Simulation summary

With r2SCAN, we obtain for CsCuSe (Cmcm) (+2.4% strain applied along the [100] axis) a volume of 37.2 Å³/atom.
Calculations on indium orthovanadate (Cmcm) (+0.75% (100) biaxial strain) with PBEsol yield a volume of 13.7 Å³/atom. Experimentally, unstrained InVO4 (Cmcm) has a volume of 13.53 Å³/atom (diffraction).
With PBEsol, we obtain for CoRuScZr (P4mm) (-1.2% (100) biaxial strain) a volume of 15.5 Å³/atom.
Calculations on BaCuSn2 (R-3m) with MACE-MPA-0 (machine-learned potential) yield a volume of 28.7 Å³/atom.
Calculations on stannite CZGeSe (I-42m) (-2% (001) biaxial strain) with HISS yield a volume of 21.4 Å³/atom. Experimentally, unstrained Cu2ZnGeSe4 (I-42m) has a volume of 21.73 Å³/atom (diffraction).
Calculations on Cu3KSSe (P3m1) with PBEsol yield a volume of 23.6 Å³/atom.
Calculations on ordered Zn0.25Cd0.75Te (R3m) with r2SCAN yield a volume of 33.6 Å³/atom.
Calculations on titanium monoaluminide (Pnma) with BEEF-vdW yield a volume of 16.2 Å³/atom.
With SevenNet-l3i5 (machine-learned potential), we obtain for MoSi4Ti2W (Pmm2) a volume of 14.9 Å³/atom.
With r2SCAN, we obtain for SnSi5N8 (Pm) a volume of 11.3 Å³/atom.
Calculations on strontium pernitride (I4/mmm) with GAM yield a volume of 16.0 Å³/atom.
Calculations on AgBGeO4 (I-4) with HSE06 yield a volume of 12.0 Å³/atom.